Calculated properties

When Li₅Mn₆N₆ in Pmm2 is calculated with DFT-r2SCAN, the largest site-resolved magnetic moment is 3.17 μB, the μ_0M_s is 0.00 T and the magnitude of the spin polarization at the Fermi level is 0.0 %.
When MnNb2O6 in P42/mnm is calculated with DFT-r2SCAN (remark: the magnetic order is undecided), the largest site-resolved magnetic moment is 4.06 μB, the μ_0M_s is 0.00 T and the ferromagnetic stabilization energy relative to the lowest competing magnetic order is -0.6 meV per magnetic atom.
We ran DFT-r2SCAN on Y₉Cu in P4/mmm and found that its largest site-resolved magnetic moment is 0.61 μB, its μ_0M_s is 0.05 T and its magnitude of the spin polarization at the Fermi level is 19 %.
We ran r2SCAN+U on alpha-quartz-type ferric phosphate in P3₁21 and found that its largest site-resolved magnetic moment is 3.86 μB, its μ_0M_s is 0.00 T and its ferromagnetic stabilization energy relative to the lowest competing magnetic order is -16.1 meV per magnetic atom. Experiment gives FePO4 (Pnma) an ordered moment of 4.15 μB (for Fe, at 2 K, by neutron diffraction, on a powder).
When MnCrWO₆ in P4₂nm is calculated with r2SCAN+U, the largest site-resolved magnetic moment is 3.34 μB, the μ_0M_s is 0.12 T and the ferromagnetic stabilization energy relative to the lowest competing magnetic order is -10.4 meV per magnetic atom.
When GdVN2S in Cmcm is calculated with DFT-PBE, the largest site-resolved magnetic moment is 6.79 μB, the μ_0M_s is 1.13 T, the magnitude of the spin polarization at the Fermi level is 49 % and the ferromagnetic stabilization energy relative to the lowest competing magnetic order is 5 meV per magnetic atom.
We ran r2SCAN+U on Be₂MnO₃ in Cmc2₁ and found that its largest site-resolved magnetic moment is 4.09 μB, its μ_0M_s is 0.00 T and its ferromagnetic stabilization energy relative to the lowest competing magnetic order is -56.6 meV per magnetic atom.
When ScTiFe₂Co₂ in Imm2 is calculated with DFT-PBE, the largest site-resolved magnetic moment is 1.95 μB, the μ_0M_s is 0.66 T, the magnitude of the spin polarization at the Fermi level is 39 % and the ferromagnetic stabilization energy relative to the lowest competing magnetic order is 55 meV per magnetic atom.
We ran DFT-r2SCAN on KCuAsO₄ in I4̄ and found that its largest site-resolved magnetic moment is 0.68 μB, its μ_0M_s is 0.11 T and its ferromagnetic stabilization energy relative to the lowest competing magnetic order is 3 meV per magnetic atom.
When CsK3O(NO2)2 in Immm is calculated with DFT-r2SCAN (remark: the magnetic order is undecided), the largest site-resolved magnetic moment is 0.08 μB, the μ_0M_s is 0.01 T, the magnitude of the spin polarization at the Fermi level is 21 % and the ferromagnetic stabilization energy relative to the lowest competing magnetic order is 2 meV per magnetic atom.
We ran r2SCAN+rVV10 on LiV₂F₇ in C2/c (remark: the magnetic order is undecided) and found that its largest site-resolved magnetic moment is 1.50 μB, its μ_0M_s is 0.00 T and its ferromagnetic stabilization energy relative to the lowest competing magnetic order is 0.0 meV per magnetic atom.
When CoZr4S8 in Pm is calculated with DFT-r2SCAN (remark: the magnetic order is undecided), the largest site-resolved magnetic moment is 1.83 μB and the μ_0M_s is 0.04 T.
We ran r2SCAN+U on orthorhombic BiNiO3 in Pnma and found that its largest site-resolved magnetic moment is 1.63 μB, its μ_0M_s is 0.00 T, its magnitude of the spin polarization at the Fermi level is 0.0 % and its ferromagnetic stabilization energy relative to the lowest competing magnetic order is -72 meV per magnetic atom. Experiment gives BiNiO3 (P-1) an ordered moment of 1.76 μB (for Ni, 5 K, neutron powder diffraction).
When Cr₃F₇ in P2/c is calculated with r2SCAN+U, the largest site-resolved magnetic moment is 2.89 μB, the μ_0M_s is 0.00 T and the ferromagnetic stabilization energy relative to the lowest competing magnetic order is -110.2 meV per magnetic atom.
We ran DFT-r2SCAN on Sr₂MnRuO₆ in P4/m and found that its largest site-resolved magnetic moment is 2.97 μB, its μ_0M_s is 0.10 T, its magnitude of the spin polarization at the Fermi level is 100 % and its ferromagnetic stabilization energy relative to the lowest competing magnetic order is -31 meV per magnetic atom.
We ran DFT-r2SCAN on Ti₂SeS₂ in Immm (remark: the magnetic order is undecided) and found that its largest site-resolved magnetic moment is 0.24 μB, its μ_0M_s is 0.00 T, its magnitude of the spin polarization at the Fermi level is 0.0 % and its ferromagnetic stabilization energy relative to the lowest competing magnetic order is -2 meV per magnetic atom.
We ran r2SCAN+U+rVV10 on iron(III) iodide in R3̄ and found that its largest site-resolved magnetic moment is 3.88 μB, its μ_0M_s is 0.00 T and its ferromagnetic stabilization energy relative to the lowest competing magnetic order is -10 meV per magnetic atom.
We ran DFT-r2SCAN on KCo₂S₂ in I4/mmm (remark: the magnetic order is undecided) and found that its largest site-resolved magnetic moment is 2.20 μB, its μ_0M_s is 0.00 T, its magnitude of the spin polarization at the Fermi level is 0.0 % and its ferromagnetic stabilization energy relative to the lowest competing magnetic order is -1 meV per magnetic atom.
When CuZnMnO4 in Imma is calculated with DFT-r2SCAN, the largest site-resolved magnetic moment is 2.53 μB, the μ_0M_s is 0.33 T and the ferromagnetic stabilization energy relative to the lowest competing magnetic order is -64.9 meV per magnetic atom.
We ran DFT-PBE on Fe₂NiGa in P4/nmm and found that its largest site-resolved magnetic moment is 2.57 μB, its μ_0M_s is 1.18 T, its magnitude of the spin polarization at the Fermi level is 1 % and its ferromagnetic stabilization energy relative to the lowest competing magnetic order is 46 meV per magnetic atom. In the lab, Fe2NiGa (inverse Heusler, Hg2CuTi type, F-43m) shows a saturation moment per atom of 1.222 μB (SQUID magnetometry).
We ran DFT-r2SCAN on Mn₄SnSb₃ in P6̄m2 and found that its largest site-resolved magnetic moment is 3.88 μB, its μ_0M_s is 0.98 T, its magnitude of the spin polarization at the Fermi level is 12 % and its ferromagnetic stabilization energy relative to the lowest competing magnetic order is 21 meV per magnetic atom.
We ran DFT-r2SCAN on Fe₂SnS₄ in Cmmm and found that its largest site-resolved magnetic moment is 3.26 μB, its μ_0M_s is 0.00 T, its magnitude of the spin polarization at the Fermi level is 0.0 % and its ferromagnetic stabilization energy relative to the lowest competing magnetic order is -129 meV per magnetic atom.
When Cs₂MoO(P₂O₇) in Pba2 is calculated with r2SCAN+U (remark: the magnetic order is undecided), the largest site-resolved magnetic moment is 0.86 μB, the μ_0M_s is 0.10 T and the ferromagnetic stabilization energy relative to the lowest competing magnetic order is -0.5 meV per magnetic atom.
When Cr₂MoN₄ in Fd3̄m is calculated with DFT-r2SCAN, the largest site-resolved magnetic moment is 2.31 μB, the μ_0M_s is 0.00 T and the ferromagnetic stabilization energy relative to the lowest competing magnetic order is -138.8 meV per magnetic atom.
When MnTiCl4 in Imma is calculated with r2SCAN+U, the largest site-resolved magnetic moment is 4.50 μB and the μ_0M_s is 0.24 T.
We ran r2SCAN+U on CoICl in I2₁2₁2₁ and found that its largest site-resolved magnetic moment is 2.55 μB, its μ_0M_s is 0.00 T and its ferromagnetic stabilization energy relative to the lowest competing magnetic order is -24 meV per magnetic atom.
When CsMnHfAsS₂ in Cmcm is calculated with DFT-r2SCAN, the largest site-resolved magnetic moment is 3.71 μB, the μ_0M_s is 0.00 T and the ferromagnetic stabilization energy relative to the lowest competing magnetic order is -178 meV per magnetic atom.
We ran DFT-r2SCAN on NbW₈Mn in R3m and found that its largest site-resolved magnetic moment is 3.10 μB, its μ_0M_s is 0.00 T, its magnitude of the spin polarization at the Fermi level is 0.0 % and its ferromagnetic stabilization energy relative to the lowest competing magnetic order is -19 meV per magnetic atom.
We ran r2SCAN+U on La₃FeO₅ in P6₃mc and found that its largest site-resolved magnetic moment is 2.70 μB, its μ_0M_s is 0.00 T and its ferromagnetic stabilization energy relative to the lowest competing magnetic order is -8 meV per magnetic atom.
We ran DFT-r2SCAN on Mn₃Cr₂O₈ in C2/m and found that its largest site-resolved magnetic moment is 3.58 μB, its μ_0M_s is 0.95 T, its magnitude of the spin polarization at the Fermi level is 100 % and its ferromagnetic stabilization energy relative to the lowest competing magnetic order is -14.8 meV per magnetic atom.
We ran DFT-r2SCAN on TcCo₂Pd₂ in P6₃/mmc and found that its largest site-resolved magnetic moment is 1.97 μB, its μ_0M_s is 0.00 T, its magnitude of the spin polarization at the Fermi level is 0.0 % and its ferromagnetic stabilization energy relative to the lowest competing magnetic order is -63 meV per magnetic atom.
When delafossite EuCuO₂ is calculated with DFT-PBE, the largest site-resolved magnetic moment is 6.11 μB, the μ_0M_s is 1.04 T, the magnitude of the spin polarization at the Fermi level is 100 % and the ferromagnetic stabilization energy relative to the lowest competing magnetic order is 20 meV per magnetic atom.